According to DFT (r2SCAN), cubic Ir1 Mo1 Ta2 (No. 225) has a mean density of states in a window of roughly ±0.2 eV centred on EF of 0.667 states/eV per atom and a mean Fermi velocity ⟨vF⟩ of 4.349 10⁵ m/s.

At the DFT (PBEsol) level, InGa3P4 (Amm2) shows a min. optical phonon freq. at Γ (imag. as negative) of 57.91 cm-1, an average lattice thermal conductivity at 300 K of 44.85 W/mK and an average lattice thermal conductivity of the isotopically pure crystal at 300 K of 46.61 W/mK.

At the hybrid DFT (HSE06) level, trigonal ordered NaSe0.75S0.25 (No. 156) (remark: without LO-TO splitting) shows a maximum zone-center phonon frequency (no LO-TO splitting) of 368 cm-1.

At the HISS+SOC level, orthorhombic C1 Hf3 N3 W1 (No. 38) shows a calculated band gap of 0.0 eV.

According to hybrid DFT (HSE06), LaZrAs2 (R-3m) has a mean density of states in a window of roughly ±0.2 eV centred on EF of 0.371 states/eV per atom and a mean Fermi velocity ⟨vF⟩ of 6.624 10⁵ m/s.

At the AM05 level, hexagonal O1 Sr1 Te1 Zn1 (No. 186) shows an atomic volume of 23 Å³ per atom.

At the PET-OMAD-S+D3(BJ) (machine-learned potential) level, monoclinic Bi3 Sb1 Te6 (No. 8) shows a maximum phonon frequency at Γ (simulation cell) of 156.3 cm-1 and an alloy formation enthalpy from the R3m parent compounds Bi2Te3 and Sb2Te3 of 0.253 meV atom⁻¹.

At the EAM (force field) level, L12 ZrAl3 (at 12 gigapascals) shows an atomic volume of 16 Å³ per atom. Experimentally, ZrAl3 (I4/mmm) at ambient pressure has a volume of 17.28 Å³/atom (diffraction).

At the N12 level, monoclinic Nb1 Ni1 Pt1 (No. 15) shows an atomic volume of 14 Å³ per atom.

According to vdW-DF-cx, rhombohedral Ca2 Co1 Rh3 (No. 166) has a mean density of states in a window of roughly ±0.2 eV centred on EF of 1.112 states/eV per atom, a DOS spin polarization near EF of -34.70 % and a maximum spin magnetic moment on a single atom of 1.328 Bohr magnetons.

According to DFT (PBEsol), rhombohedral Ga1 Gd1 Ir3 Y1 (No. 160) (at 4 gigapascals) has an atomic volume of 17 Å³ per atom.

At the r2SCAN+SOC level, triclinic In2 N5 P1 Si2 Sr2 (No. 1) shows a hole eff. mass (directional harmonic avg.) of 1.666 m0.

According to PBEsol+DMFT, cubic Al1 Co1 Nb1 Ni1 (No. 216) (uniaxial strain ∥ [111]: +2%) has a largest paramagnetic-state d-shell local moment at long times of 0.481 Bohr magnetons, a max. instantaneous d moment of 1.724 Bohr magnetons and a m*/m_band of 1.572.

At the hybrid DFT (HSE06) level, orthorhombic O4 V1 Y1 (No. 63) (remark: doubtful: it includes the strain energy of another functional's geometry) shows an E_form of -3.1 eV per atom.

At the r2SCAN+SOC level, Bi2WO6 (Aea2) (-2.25% uniaxial strain along [010]) shows a calculated band gap of 2.5 eV.

At the DFT (PBEsol) level, GeSi7 (P3m1) (-1.5% biaxial strain in the (10-10) plane, other dimensions held) (remark: doubtful: the gap is so narrow that the bands may be crossed or inverted) shows a calculated band gap of 0.0 eV.

At the MACE-MPA-0 (machine-learned potential) level, tetragonal ordered Hf0.5Zr0.5Li (No. 99) shows a min. optical phonon freq. at Γ (imag. as negative) of 114.1 cm-1.

According to r2SCAN+D3(BJ)-ATM, monoclinic Ag1 Ga1 O5 S1 (No. 15) has a hole eff. mass (directional harmonic avg.) of 3.534 m0.

According to DFT (PBEsol), hexagonal Al6 Y1 Zr1 (No. 187) (remark: without LO-TO splitting) has a maximum zone-center phonon frequency (no LO-TO splitting) of 337 cm-1.

At the DFT (r2SCAN) level, rhombohedral Cs2 K2 P2 Zn1 (No. 166) shows a min. optical phonon freq. at Γ (imag. as negative) of 40.03 cm-1, a mean electronic dielectric constant ε∞ of 4.465 and a polarization-averaged long-wavelength refractive index of 2.113.

At the PET-MAD-S 1.6 (machine-learned potential) level, monoclinic Ag1 Ba1 Bi1 Se3 (No. 11) shows a Hill-averaged shear modulus GH of 19.46 GPa, a Young's modulus (Voigt–Reuss–Hill average) of 49.87 GPa, a Voigt-Reuss-Hill Poisson ratio ν_VRH of 0.282, a longitudinal sound velocity vl (polycrystalline) of 3.131 km s⁻¹, a S-wave velocity of the polycrystalline material of 1.726 km s⁻¹ and a Debye temperature from elastic constants of 185.8 K.

According to GW (G0W0@r2SCAN), tetragonal In1 N4 Sc2 Y1 (No. 99) has a calculated band gap of 1.4 eV.

At the hybrid DFT (HSE06) level, Cs2NaZnF6 (Fm-3m) (at 16 GPa) (remark: without LO-TO splitting) shows a maximum zone-center phonon frequency (no LO-TO splitting) of 497 cm-1.

At the HSE06+D3(BJ) level, beta-As2Te3 (R-3m) (-1.5% uniaxial strain along [0001]) shows a calculated lowest direct band-gap energy E_dir of 0.196 eV, an E(ε) − E(0) of 1.144 meV atom⁻¹ and a longitudinal stress in uniaxial tension (+) or compression (−) of -1.020 GPa. In experiments on unstrained As2Te3 (monoclinic, C2/m), the band gap is 1.0 eV (0 K).

According to LDA (VWN), orthorhombic Nb11 Ru1 (No. 71) has a calculated band gap of 0.0 eV.

According to rev-vdW-DF2+U+SOC, tetragonal Ge1 S1 Y1 (No. 129) has a mean density of states in a window of roughly ±0.2 eV centred on EF of 0.338 states/eV per atom.

According to DFT (PBEsol), NaScTiPbO6 (R3) (remark: doubtful) has an electron effective mass m* of 1.03 m0.

At the PET-MAD-S 1.6 (machine-learned potential) level, spinel Sc2MgSe4 shows an E_form of -1.8 eV per atom.

At the PET-MAD-S 1.6+D3(BJ) (machine-learned potential) level, tetragonal Be1 Mg2 Se4 Zn1 (No. 121) shows a bulk elastic modulus of 58 GPa.

According to r2SCAN+rVV10, orthorhombic C1 N2 Ta1 Zr2 (No. 44) has a mean density of states in a window of roughly ±0.2 eV centred on EF of 0.300 states/eV per atom.

At the rev-vdW-DF2 level, ScHfRh2 (Fm-3m) (remark: without LO-TO splitting) shows a maximum zone-center phonon frequency (no LO-TO splitting) of 239 cm-1.

According to hybrid DFT (HSE06), trigonal C1 Ge1 O6 Sn1 (No. 149) has a calculated band gap of 2.9 eV.